Crystal, Space group, Case, Theory, Remark, Result, experimental value
Sn4Ge10SiC, Pm, -, GGA-PBEsol, -, density of states within about 0.4 eV of the Fermi level 0.162 states/eV per atom, -
BaHfTe3, Pnma, -, PET-OMat-S (machine-learned potential), -, formation energy -1.15 eV per atom, -
NiAs-type PtBi, P63/mmc, "neutral Pt vacancy, 48-atom cell", r²SCAN, doubtful, density of states within about 0.4 eV of the Fermi level 0.540 states/eV per atom, -
SnBiSbTe4, C2/m, -, rev-vdW-DF2, -, mean spacing of the layers 13.85 Å, -
Mg4SnPbO8, F-43m, -, GGA-PBE, doubtful, calculated band gap 0.95 eV, -
GaBi, -, "(110) film, about 13 Å thick", SCAN, doubtful, density of states within about 0.2 eV of the Fermi level 0.051 states/eV per atom, -
NiO8ICl, R3, -, r2SCAN+rVV10, -, largest spin moment on one atom 1.658 μB, -
ordered Sn0.5Ge0.5, P3m1, "(11-20) face, H-capped slab of thickness 8.6 Å", GGA-PBEsol, -, distance between the film's outermost nuclei other than H 6.866 Å; shortest distance between two atoms other than H 2.446 Å, -
orthorhombic lanthanum dititanate, Cmc21, "nitrogen at the oxygen position (NO) (site 2 of 7), 7.14% N-doped", r2SCAN0, doubtful, calculated widest gap near the Fermi level 3.067 eV, undoped La2Ti2O7 (P21): optical gap 4.0 eV
hexagonal cadmium telluride, -, "(10-10) face, d_slab = 4.0 Å", AM05, -, calculated smallest direct gap 1.915 eV, "CdTe (P63mc): band gap 1.47 eV (film, UV-Vis absorption)"
Fe2CoNi, Pmmm, "(110) face, d_slab = 4.1 Å", GGA-PBEsol, -, net magnetic moment 2.06 μB per atom, -
ThMnSe3, Cmcm, -, GGA-PBEsol, not the ground state, lattice constant a 3.989 Å; lattice constant b 12.30 Å; lattice constant c 9.261 Å, "a = 4.03, b = 12.795, c = 9.288 Å (diffraction, on the paper's own axes)"
tin(II) sulfide, -, two-dimensional structure, HSE, -, ionization potential 4.81 eV, -
TiNiSi2, Pmmm, "hafnium at the titanium position (HfTi), 1/8 substitution", GGA-PBEsol, -, density of states within about 0.4 eV of the Fermi level 0.500 states/eV per atom, -
LaYO2I2, Imma, "two-dimensional structure, layer number N = 1", HSE06@PBE, -, calculated smallest direct gap 4.982 eV, -
Ga4TeSe3, P3m1, "neutral Ga-on-Te antisite, 32-atom cell", rVV10, -, calculated gap between filled and empty levels 0.000 eV, -
manganese diboride, P6/mmm, "neutral manganese-site vacancy (VMn), 24-atom host supercell", GGA-PBE, -, density of states within about 0.4 eV of the Fermi level 0.309 states/eV per atom; spin polarisation near the Fermi level 18.41 %; net spin moment of the cell 3.656 μB; largest spin moment on one atom 2.329 μB, -
W3S4Se2, Cm, "two-dimensional structure, layer number N = 1", PBE+D3(BJ), doubtful, electron affinity 3.94 eV, -
aluminum orthovanadate, I-4m2, "(100) face, d_slab = 7.4 Å", GGA-PBE, -, electron affinity 6.69 eV, -
K2Ge2CS, P3m1, "(11-20) face, d_slab = 3.5 Å", PBE+D3(BJ), doubtful: the gap is so narrow that the bands may be crossed or inverted, calculated band gap 0.02 eV, -
ordered In0.5Ga0.5S, P-3m1, -, PBE+D3(BJ), -, lattice constant a 3.728 Å; lattice constant c 15.85 Å, -
Pb6S3SeTe2, C2/m, -, PET-MAD-S 1.6 (machine-learned potential), -, volume 29.9 Å³ per atom, -
Pb3Cd2SeTe4, R-3m, "(11-20) surface, 8.8 Å film", GGA-PBEsol, -, mean distance to the nearest neighbour 2.851 Å; distance between the film's outermost nuclei 7.487 Å; shortest distance between two atoms 2.790 Å, -
aragonite-type lanthanum borate, -, "(010) face, d_slab = 5.1 Å", GGA-PBEsol, -, mean distance to the nearest neighbour 1.552 Å; distance between the film's outermost nuclei 4.559 Å; shortest distance between two atoms 1.337 Å, -
BiRuO3, R3c, "lead at the bismuth position (PbBi), 1/6 substitution", PET-MAD-S 1.6 (machine-learned potential), -, substitution energy -0.20 eV, -
HfZrN2I2, R3m, "sheet, 1 layer", r2SCAN+rVV10, doubtful, electron affinity 4.24 eV, -
TiBr3, R-3, -, LDA, -, largest spin moment on one atom 0.740 μB, -
InGaSSe, P3m1, "two-dimensional structure, 2-layer-thick film", PBE+D3(BJ), -, hole mass (harmonic mean over directions) 0.396 m_e, -
CoPd, Pmmn, -, GGA-PBEsol, -, net magnetic moment 1.06 μB per atom, CoPd (phase not stated): saturation moment per atom 1.16 μB
AlBNSb, R3m, "silicon at the aluminum position (SiAl), 1/7 substitution", GGA-PBE, -, density of states within about 0.4 eV of the Fermi level 0.179 states/eV per atom, -
Cd8Se3STe4, P3m1, -, SevenNet-0 (machine-learned potential), -, formation energy -0.54 eV per atom, -
orthorhombic nickel germanide, Pnma, -, LDA, -, density of states within about 0.2 eV of the Fermi level 0.273 states/eV per atom, -